At the GW (G0W0 from PBE) level, MoSeTe (space group #187) (remark: doubtful) shows a theoretical smallest direct gap of 1.076 eV.
At the LDA level, Sc2In3AlN6 (space group #6) (remark: doubtful) shows a direction-averaged hole mass m_h (harmonic mean) of 0.740 mₑ.
At the PBEsol level, Ga5SbP2As4 (space group R3) (on the lattice of Ga5AlP2As4) shows an average nearest-neighbor distance ⟨d_NN⟩ of 2.376 Å and an average Sb-site bond length (4 nearest neighbors) of 2.671 Å.
At the PBE level, Mo3Ni (space group Pm-3m) shows a formation energy from the elements of 0.11 eV/atom.
At the PBE level, InN (space group #216) ((111) in-plane biaxial strain of +2%) shows an energy relative to the unstrained structure of 9.225 meV atom⁻¹ and an average in-plane stress (tensile positive) of 4.804 GPa.
According to rev-vdW-DF2, 1T-TiSe2 ((0001) in-plane biaxial strain of +1%) has an atomic volume of 21.7 Å3/atom. Measurements on unstrained TiSe2 (P-3m1) find a volume of 21.80 Å³/atom (diffraction).
According to PBE0, Na2O (space group #224) has a theoretical E_gap of 2.51 eV.
According to PET-OMAD-S (machine-learned potential), Si5C4Ge (space group #156) has an atomic volume of 12.4 Å3/atom.